DFT results

Sc$_{2}$ZrN$_{3}$ in Immm by DFT (PBEsol) => phonon-limited resistivity at 300 K along the best direction 9.80 μΩ cm, ratio of the highest to the lowest resistivity by direction 1.11, phonon-limited resistivity at 77 K by Ziman's formula 0.36 μΩ cm, rise of the phonon-limited resistivity with temperature at 300 K 0.519 % per K, Drude lifetime of the electrons at 300 K 14.7 fs, plasma energy in PBEsol 5.66 eV
CuAu$_{2}$TaTe$_{4}$ in P$\bar{4}$2m, temperature: 600, bands: hse06, carriers: electrons, doping: 19 by perturbation theory (r2SCAN) => electronic permittivity, as AMSET was given it 9.0
Y$_{2}$NCl$_{2}$ in P$\bar{3}$m1 by r2SCAN+D4 => shear modulus 25 GPa, Young's modulus 62 GPa
TbYSe$_{2}$ in R$\bar{3}$m by linear response in r2SCAN => electron-phonon coupling λ 0.93
Zn2AuGaTe4 in I-42m, temperature: 900, bands: hse06, carriers: electrons, doping: 19 by perturbation theory (r2SCAN) => electronic permittivity, as AMSET was given it 10.4
CsTeO$_{2}$F in Cm by r2SCAN+rVV10 => magnetic moment 0.00 μB/atom
Mg$_{3}$B$_{4}$F$_{2}$ in P$\bar{3}$m1 by vdW-DF3-opt2 => volume 10.4 Å³/atom
post-perovskite CaTiO$_{3}$ by r2SCAN meta-GGA => magnetic moment 0.00 μB/atom
ZnSnSe3 in C2221 by r2SCAN+rVV10 => computed band gap 1.32 eV
La$_{2}$W$_{2}$O$_{9}$ in P$\bar{1}$ by AMSET (on r2SCAN's bands) => mobility of electrons in the photodiode 1.2 cm²/(V s), mobility of holes in the photodiode 2.0 cm²/(V s)
AsSF in P2$_{1}$2$_{1}$2$_{1}$, (100) surface plane by r2SCAN+rVV10 => surface energy 0.20 J/m2
Zr$_{3}$V$_{2}$Sn$_{3}$ in P6$_{3}$/mcm by r2SCAN meta-GGA => shear modulus 60 GPa, Young's modulus 152 GPa
LuScTe$_{2}$ in P$\bar{3}$m1, spin-orbit: if heavy by Ziman's formula (on r2SCAN's electron-phonon coupling, with PBEsol's spin-orbit correction) => rise of the phonon-limited resistivity with temperature at 300 K in r2SCAN, with any correction for spin-orbit coupling 0.350 % per K
WMoC$_{2}$ in P$\bar{6}$m2, (10$\bar{1}$1) surface plane by r2SCAN meta-GGA => surface energy 3.61 J/m2
Cd$_{2}$TiSnO$_{6}$ in P2$_{1}$/c, (112) surface plane by r2SCAN meta-GGA => ionization potential 6.65 eV
YRh$_{5}$ in P6/mmm by r2SCAN meta-GGA => volume 16.6 Å³/atom [experiment: volume 16.38 Å³/atom (diffraction)]
T2-W$_{5}$SiB$_{2}$ by r2SCAN meta-GGA => shear modulus 164 GPa, Young's modulus 421 GPa
patronite VS$_{4}$ in C2/c by r2SCAN+rVV10 => largest atomic moment 0.96 μB, magnetisation 0.00 T, lead of parallel spins over the best other order -117 meV per magnetic atom
NiPdO$_{2}$ in Pmmm by r2SCAN+U => shear modulus 46 GPa, Young's modulus 128 GPa
LiNdTe5Se in P21/m by r2SCAN meta-GGA => plasma frequency along a 8.82 eV, plasma frequency along b 8.58 eV, plasma frequency along c 0.85 eV, mean plasma frequency within the layers in r2SCAN 8.70 eV
Hf5OsGe3 in P63/mcm by DFT (PBEsol) => density 13.15 g/cm³, energy above competing phases 205 meV/atom, states at Fermi level 0.58 per eV per atom
Ac2AgIn in Fm-3m, (331) surface by r2SCAN+rVV10 => work function 3.02 eV
LaAl$_{4}$Sb$_{5}$ in P3m1 by r2SCAN meta-GGA => shear modulus 24 GPa, Young's modulus 62 GPa
CaPdO$_{3}$ in Cmcm, temperature: 300 by r2SCAN meta-GGA => lattice thermal conductivity along c at 300 K by the Boltzmann equation in r2SCAN 20.55 W/(m K), ratio of the lattice thermal conductivity to the linear expansion at 300 K in r2SCAN 2.95 MW/m
YCrTeO$_{6}$ in P$\bar{3}$1c, (10$\bar{1}$0) surface plane by r2SCAN+U => surface energy 1.49 J/m2
Ba$_{4}$SrO$_{5}$ in Cmcm, wavelength: 248, thickness: 2000, diameter: 80, bias: 5, gap: HSE06, bands: semilocal by HSE06, with r2SCAN's spin-orbit correction => computed band gap in the photodiode 3.40 eV
Ba$_{4}$Zn$_{4}$Sn$_{18}$Ge in I$\bar{4}$3m, temperature: 600, bands: hse06, carriers: holes, doping: 19 by r2SCAN's bands fitted to HSE06's (with spin-orbit coupling) => band gap of the bands used, in HSE06 with spin-orbit coupling 0.42 eV
LaSi3N5 in P212121 by fully quasi-harmonic phonons in HSE06 (with r2SCAN's k-mesh correction) => mean linear thermal expansion at 300 K in the full quasi-harmonic approximation by HSE06 3.9 10⁻⁶/K
PdF2-type NiF2 in Pa-3, (221) surface by r2SCAN meta-GGA => surface energy 0.91 J/m2
HgBe$_{4}$Te$_{4}$Se in R3m, temperature: 300 by Boltzmann equation in r2SCAN => mean lattice thermal conductivity at 300 K by the Boltzmann equation in r2SCAN 5.85 W/(m K), lattice thermal conductivity in r2SCAN at 300 K in the worst direction 1.31 W/(m K), ratio of the lattice thermal conductivity in r2SCAN at 300 K in the best direction to that in the worst 6.2, mean width of the phonons, as a share of their frequency, in r2SCAN at 300 K 2.2 %, share of the lattice thermal conductivity that is tunnelling between modes at 300 K by the Boltzmann equation in r2SCAN 1.70 %
GdScO$_{3}$ in Pnma by r2SCAN meta-GGA => density 6.65 g/cm³, energy above competing phases -6 meV/atom, cohesive energy 7.10 eV/atom [experiment: density 6.638 g/cm³ (perovskite, from unit-cell volume)]
SrPd2Al2 in P4/nmm, (103) surface by r2SCAN meta-GGA => work function 3.61 eV